r²SCAN predicts that CoMoSi2 in P4/mmm has a calculated energy band gap of 0.00 eV.
r²SCAN predicts that silicon has a Voigt–Reuss–Hill shear modulus of 69.36 GPa, a Hill-averaged Young's modulus of 168.3 GPa, a second-order elastic constant C11 of 169.2 GPa, a second-order elastic constant C12 of 62.20 GPa and a second-order elastic constant C44 of 82.51 GPa. Experiment gives it a shear modulus of 66.5 GPa, a Young's modulus of 165 GPa, a C11 of 165.78 GPa (single crystal, 298 K), a C12 of 63.9 GPa (diamond, single crystal, pure) and a C44 of 79.5 GPa (diamond cubic, single crystal, 300 K, picosecond acoustics phonon imaging).
SevenNet-0 (machine-learned potential) predicts that Pb₂AlLiO₆ in Pmm2 has a min. optical phonon freq. at Γ (imag. as negative) of -189.9 1/cm.
WC gives zirconium ditelluride in P3̄m1 (keeping the RhTe₂ lattice) a density of electronic states g(E) within roughly 0.2 eV on either side of the Fermi level of 0.423 states/eV per atom and a mean Fermi speed of 4.658 10⁵ m/s.
r²SCAN gives barium carbide in I4/mmm (keeping the CaC₂ lattice) (remark: doubtful) a density of electronic states g(E) within roughly 0.2 eV on either side of the Fermi level of 0.114 states/eV per atom.
LDA gives PbFCl-type zirconium oxysulfide (under biaxial strain of +1% in the (001) plane) a min. optical phonon freq. at Γ (imag. as negative) of 172.6 1/cm.
PBEsol predicts that wurtzite beryllium oxide (under biaxial strain of +1.6% in the (101̄0) plane) has a volume of 7.1 Å³/atom. Experiment gives unstrained BeO (P63mc) a volume of 6.90 Å³/atom (diffraction).
PBE gives ψ-In₂Au₃ (under biaxial strain of -1% in the (0001) plane) (remark: doubtful) an E_strained − E_unstrained of 2.045 meV/atom.
PBEsol gives alpha′-Ag3In in Pm-3m a mean Fermi speed of 12.21 10⁵ m/s, a Voigt–Reuss–Hill shear modulus of 26.93 GPa, a Hill-averaged Young's modulus of 74.35 GPa, a second-order elastic constant C11 of 119.5 GPa, a second-order elastic constant C12 of 95.50 GPa and a second-order elastic constant C44 of 45.88 GPa. In experiments on Ag3In (alloy, P63/mmc), the Young's modulus is 82.3 GPa (303 K, nanoindentation).
rev-vdW-DF2 predicts that WO3 in P4/nmm has a volume of 14.1 Å³/atom. Experimentally, WO3 (P4/nmm) has a volume of 13.83 Å³/atom (diffraction).
PBEsol gives ZnLiPTe₄ in I4̄ a min. optical phonon freq. at Γ (imag. as negative) of 30.73 1/cm.
SevenNet-l3i5 (machine-learned potential) gives MoSi2-type CuHf₂ (under biaxial strain of -1.6% in the (001) plane) an E_strained − E_unstrained of 3.819 meV/atom and a ⟨σ∥⟩ (tension positive) of -2.071 GPa.
PBEsol gives WCdPb₂O₆ in Imm2 a min. optical phonon freq. at Γ (imag. as negative) of -79.59 1/cm.
PET-MAD-S 1.6 (machine-learned potential) predicts that TaNbN2 in P-6m2 (P-6m2 order with 25% unlike pairs) has a Voigt–Reuss–Hill shear modulus of 182.8 GPa, a Hill-averaged Young's modulus of 443.8 GPa, a max. Γ phonon freq. (computed cell) of 665.0 1/cm, an E − E(P3̄m1 order, 25% unlike pairs) of 0.059 meV/atom, a νH of 0.214 and a longitudinal wave speed cL in a polycrystal of 6.534 km s⁻¹.
RPBE predicts that BiInF₄ in Cmmm (remark: doubtful) has a mh* (harmonic average over directions) of 0.931 m_e.
PET-MAD-S 1.6+D3(BJ) (machine-learned potential) predicts that AlYN₂ in R3̄m has an incompressibility of 192 GPa.